Simulation summary

In₃GaAl₂P₆ (P-4m2, no. 115) by evGW@r²SCAN -> theoretical band gap 2.28 eV
Mg₂Si (Fm-3m, no. 225), +2% uniaxial strain parallel to [111] by LDA (VWN) (remark: doubtful: the gap is so narrow that the bands may be crossed or inverted) -> theoretical smallest direct gap 1.622 eV; vs expt.: unstrained Mg2Si (Fm-3m): smallest direct gap = 2.17 eV
CdSiF6 (R-3), +2% biaxial strain in the (10-10) plane, other dimensions held by HSE06 (remark: without LO-TO splitting) -> highest zone-center phonon frequency 706 cm-1
CaIn2SnO6 (R3), +1.5% biaxial strain in the (10-10) plane, other dimensions held by PBEsol -> theoretical smallest direct gap 1.683 eV
Al₂WO₆ (P-31m, no. 162), at 5 GPa by r2SCAN -> lattice constant a 4.727 Å, lattice constant c 4.248 Å, density 6.742 g/cm³, mean distance to the nearest neighbour 1.885 Å, shortest distance from W to its first shell of neighbours 1.918 Å, longest distance from W to its first shell of neighbours 1.918 Å
TaCu₂Al₃ (P4/mmm, no. 123) by PET-OMat-S (machine-learned potential) -> elastic constant C44 71.79 GPa, Poisson's ratio (Hill average) 0.331, longitudinal speed of sound in a polycrystal 5.153 km/s, transverse speed of sound in a polycrystal 2.593 km/s, elastic Debye temperature 355.6 K
Al₅N₂P₂Sb (R3m, no. 160), +0.75% uniaxial strain parallel to [11-20] by r²SCAN+SOC (remark: doubtful) -> density of states within about 0.2 eV of the Fermi level 0.170 states/eV per atom
TiCr₅Ga₂ (P-4m2, no. 115) by HSE06 -> formation energy 0.61 eV/atom
FePt₂Ni (P4/mmm, no. 123), -2.25% uniaxial strain parallel to [001] by HSE06 -> net magnetic moment 1.42 μB/atom
Ru₃Pt₂Ni (P4/mmm, no. 123) by HSE06 (remark: without LO-TO splitting) -> highest zone-center phonon frequency 265 cm-1
Pb₂Si₃ (C2/m, no. 12) by r2SCAN (remark: metallic, and in good metals electrons carry most of the heat; the lattice part leaves out scattering by electrons, so may be too high) -> lowest optical phonon at the zone centre (negative if imaginary) 40.84 cm⁻¹, mean lattice thermal conductivity at 300 K 8.418 W/(m K), mean lattice thermal conductivity at 300 K with a single isotope of each element 8.490 W/(m K)
ordered InP₀.₆As₀.₄ (Imm2, no. 44) by SCAN (remark: doubtful: it includes the strain energy of another functional's geometry) -> formation energy -0.34 eV/atom
Ge2Te3Se (Cm) by optB88-vdW -> theoretical band gap 0.00 eV
moganite (SiO₂), (010)-plane biaxial strain: +1.5% by r2SCAN -> volume 13.1 Å³/atom; vs expt.: unstrained SiO2 (C2/c): volume = 12.67 Å³/atom (298 K, diffraction)
Mg₂HgZn₂Te₅ (R3m, no. 160), +6.75% shear, axes [0001] and [11-20] by HSE06 -> mean distance to the nearest neighbour 2.723 Å, shortest distance from Te to its first shell of neighbours 2.665 Å, longest distance from Te to its first shell of neighbours 2.823 Å
C (Fd-3m, no. 227), -0.5% uniaxial strain parallel to [110] by AM05 -> energy relative to the unstrained cell 0.563 meV/atom, uniaxial stress, positive in tension -5.940 GPa